1. TiWNiAl5 in P2, +3% uniaxial strain along [010], other dimensions held: GGA-PBEsol reflectance at 589 nm 46.75 %, refractive index at 589 nm 3.463, extinction coefficient at 589 nm 2.469, refractive index at 193 nm 1.517, extinction coefficient at 193 nm 2.933
2. AuGeSb in F-43m, +1% uniaxial strain along [110]: r²SCAN-L reflectance at 589 nm 68.96 %, refractive index at 589 nm 2.807, extinction coefficient at 589 nm 4.656, refractive index at 193 nm 0.752, extinction coefficient at 193 nm 2.229
3. SnPbSeTe in P4/nmm, #129, -1.5% biaxial strain in the (001) plane: rev-vdW-DF2 reflectance at 589 nm 64.08 %, refractive index at 193 nm 1.293, extinction coefficient at 193 nm 1.729
4. Ti6ScInN2 in P4/mmm, #123: GGA-PBEsol reflectance at 589 nm 48.87 %, refractive index at 589 nm 3.550, refractive index at 193 nm 1.462, extinction coefficient at 193 nm 2.317
5. CaNbVO6 in Cm, +4.5% shear strain between [010] and [100]: GGA-PBEsol (remark: doubtful: two programs disagree under PBEsol) reflectance at 589 nm 20.08 %, extinction coefficient at 193 nm 1.390
6. Sr2FeZnO6 in Fm-3m, #225: GGA-PBEsol reflectance at 589 nm 41.09 %, extinction coefficient at 589 nm 2.123, refractive index at 193 nm 1.707, extinction coefficient at 193 nm 0.219
7. Mn3Fe3Ga2 in Pmmm, #47: GGA-PBEsol reflectance at 589 nm 61.54 %, refractive index at 589 nm 2.951, refractive index at 193 nm 1.518
8. PbFCl-type bismuth oxybromide: G0W0+BSE reflectance at 589 nm 20.57 %, refractive index at 589 nm 2.660; vs experiment: BiOBr (layered BiOBr, P4/nmm): refractive index 2.2 (nanostructure, at 1550 nm, in the basal plane, spectral ellipsometry)
9. YLuC3N6 in Cm, #8, on the lattice of YScC3N6: DD-PBE0 reflectance at 589 nm 12.72 %, refractive index at 589 nm 2.109, extinction coefficient at 589 nm 0.000, refractive index at 193 nm 2.906, extinction coefficient at 193 nm 0.966
10. TaRu in P4/mmm, #123, -0.5% biaxial strain in the (100) plane: TM reflectance at 589 nm 50.50 %, refractive index at 589 nm 4.137, extinction coefficient at 589 nm 2.654, refractive index at 193 nm 1.320, extinction coefficient at 193 nm 3.224
11. zinc-blende mercury sulfide, +1.2% uniaxial strain along [110]: GGA-PBEsol reflectance at 589 nm 30.28 %, refractive index at 589 nm 3.159, extinction coefficient at 589 nm 0.908, refractive index at 193 nm 2.088, extinction coefficient at 193 nm 1.231; vs experiment: unstrained HgS (F-43m): refractive index 3.37 (at 589 nm, 4-coordinate polymorph)
12. Ti6InGaN2 in P4/mmm: vdW-DF2 reflectance at 589 nm 58.61 %, refractive index at 589 nm 3.679, extinction coefficient at 589 nm 3.696, refractive index at 193 nm 0.824, extinction coefficient at 193 nm 2.116
13. YFeGa in P4/nmm, #129: r²SCAN reflectance at 589 nm 48.47 %, refractive index at 589 nm 2.586, refractive index at 193 nm 1.564, extinction coefficient at 193 nm 1.903
14. Tl2GeClBr3 in Immm, #71: HSE reflectance at 589 nm 24.88 %, refractive index at 589 nm 2.950, extinction coefficient at 193 nm 1.683
15. SnSiAs2 in I-42d, #122: rMS-RPBEl reflectance at 589 nm 58.21 %, refractive index at 589 nm 4.026, extinction coefficient at 589 nm 3.644, refractive index at 193 nm 0.953, extinction coefficient at 193 nm 2.265
16. Ca4HfPtO8 in P2/m, -4.5% biaxial strain in the (010) plane: r²SCAN reflectance at 589 nm 15.20 %, refractive index at 589 nm 2.278, extinction coefficient at 589 nm 0.017, refractive index at 193 nm 2.270, extinction coefficient at 193 nm 0.633
17. Rh5AgP in P4/mmm, #123, on the lattice of Pd5AgP: GGA-PBEsol reflectance at 589 nm 65.56 %, refractive index at 589 nm 2.022, extinction coefficient at 589 nm 3.789, refractive index at 193 nm 1.145, extinction coefficient at 193 nm 1.773
18. WMoPd4 in P4/mmm, #123, +3% shear strain between [001] and [110]: GGA-PBEsol reflectance at 589 nm 57.55 %, refractive index at 589 nm 2.584, extinction coefficient at 589 nm 3.392, refractive index at 193 nm 0.990, extinction coefficient at 193 nm 2.270
19. Ga3B3As4Sb2 in P3m1, on the lattice of Al3B3As4Sb2: GGA-PBEsol reflectance at 589 nm 39.30 %, refractive index at 589 nm 4.179, extinction coefficient at 589 nm 0.844, refractive index at 193 nm 1.109, extinction coefficient at 193 nm 2.776
20. Nb2RuPt3Si4 in P-4m2, #115, at 15 GPa: MS-PBEl reflectance at 589 nm 51.97 %, refractive index at 589 nm 3.998, extinction coefficient at 589 nm 2.884, refractive index at 193 nm 2.014, extinction coefficient at 193 nm 2.183
21. In2Ga4PSb5 in P3m1, #156: GGA-PBEsol reflectance at 589 nm 44.78 %, refractive index at 589 nm 4.701, extinction coefficient at 589 nm 1.246, refractive index at 193 nm 0.782, extinction coefficient at 193 nm 2.205
22. CrNbO3 in R-3c, #167: r²SCAN (remark: doubtful: two programs disagree under PBEsol) reflectance at 589 nm 40.10 %, extinction coefficient at 589 nm 1.724
23. Cr3Si-type trimolybdenum silicide, +1.5% biaxial strain in the (001) plane: r²SCAN reflectance at 589 nm 58.90 %, refractive index at 589 nm 4.420, extinction coefficient at 589 nm 3.694, refractive index at 193 nm 1.789, extinction coefficient at 193 nm 2.703
24. TaCo2Al5 in I4/mmm, #139, at 1.5 GPa: r²SCAN reflectance at 589 nm 53.95 %, refractive index at 589 nm 3.830, extinction coefficient at 589 nm 3.153, refractive index at 193 nm 1.748, extinction coefficient at 193 nm 2.675